Simulation summary

r²SCAN+U run on Li6Mn5O12 (space group C2) finished: largest atom-resolved magnetic moment = 3.32 Bohr magnetons, saturation magnetic polarisation J_s = 0.17 T, energetic preference for ferromagnetism over the lowest-lying alternative ordering = -18.7 meV per magnetic atom
r²SCAN run on ZrMn6Fe2Sn4 (space group P6/mmm) finished: largest atom-resolved magnetic moment = 3.61 Bohr magnetons, saturation magnetic polarisation J_s = 1.36 T, Fermi-level spin polarization magnitude = 11 %, energetic preference for ferromagnetism over the lowest-lying alternative ordering = 4 meV per magnetic atom
r²SCAN run on double perovskite Sr2NiWO6 (space group I4/m) finished: largest atom-resolved magnetic moment = 1.66 Bohr magnetons, saturation magnetic polarisation J_s = 0.00 T, energetic preference for ferromagnetism over the lowest-lying alternative ordering = -24 meV per magnetic atom [experimental value: ordered moment = 1.9 μB (tetragonal B-site ordered double perovskite, for Ni, 1.5 K, neutron powder diffraction)]
r²SCAN run on ScRh3B (space group P63/mmc) (remark: the magnetic order is undecided) finished: largest atom-resolved magnetic moment = 0.07 Bohr magnetons, saturation magnetic polarisation J_s = 0.03 T, Fermi-level spin polarization magnitude = 0.0 %, energetic preference for ferromagnetism over the lowest-lying alternative ordering = 0.0 meV per magnetic atom
r²SCAN+U run on Co5F12 (space group P2/m) (remark: the magnetic order is undecided) finished: largest atom-resolved magnetic moment = 3.07 Bohr magnetons, saturation magnetic polarisation J_s = 0.06 T, energetic preference for ferromagnetism over the lowest-lying alternative ordering = -15 meV per magnetic atom
r²SCAN+U run on NiO2 (space group Pnnm) finished: largest atom-resolved magnetic moment = 0.81 Bohr magnetons, saturation magnetic polarisation J_s = 0.00 T, Fermi-level spin polarization magnitude = 100 %, energetic preference for ferromagnetism over the lowest-lying alternative ordering = 57 meV per magnetic atom
PBE run on ZrCo3Ni2 (space group P6/mmm) finished: largest atom-resolved magnetic moment = 1.46 Bohr magnetons, saturation magnetic polarisation J_s = 0.65 T, Fermi-level spin polarization magnitude = 54 %, energetic preference for ferromagnetism over the lowest-lying alternative ordering = 20 meV per magnetic atom
r²SCAN+U+rVV10 run on CsMnCl3 (space group P63/mmc) finished: largest atom-resolved magnetic moment = 4.47 Bohr magnetons, saturation magnetic polarisation J_s = 0.00 T, energetic preference for ferromagnetism over the lowest-lying alternative ordering = -30 meV per magnetic atom
r²SCAN run on Fe3AlGe2 (space group P6/mmm) finished: largest atom-resolved magnetic moment = 2.28 Bohr magnetons, saturation magnetic polarisation J_s = 0.00 T, Fermi-level spin polarization magnitude = 0.0 %, energetic preference for ferromagnetism over the lowest-lying alternative ordering = -5 meV per magnetic atom
r²SCAN run on PdF3 (space group R-3) finished: largest atom-resolved magnetic moment = 1.29 Bohr magnetons, saturation magnetic polarisation J_s = 0.23 T, energetic preference for ferromagnetism over the lowest-lying alternative ordering = 6 meV per magnetic atom [experimental value: ordered moment = 1.75 μB (powder, for Pd, neutron diffraction), saturation moment per atom = 0.225 μB (LiSbF6 type, 4.2 K, magnetization vs 1/H)]
r²SCAN run on RbMgMnSb2 (space group Cmme) finished: largest atom-resolved magnetic moment = 4.11 Bohr magnetons, saturation magnetic polarisation J_s = 0.29 T, Fermi-level spin polarization magnitude = 97 %, energetic preference for ferromagnetism over the lowest-lying alternative ordering = 43 meV per magnetic atom
r²SCAN run on BaCrMn3As3 (space group Cmme) finished: largest atom-resolved magnetic moment = 3.93 Bohr magnetons, saturation magnetic polarisation J_s = 0.00 T, energetic preference for ferromagnetism over the lowest-lying alternative ordering = -395 meV per magnetic atom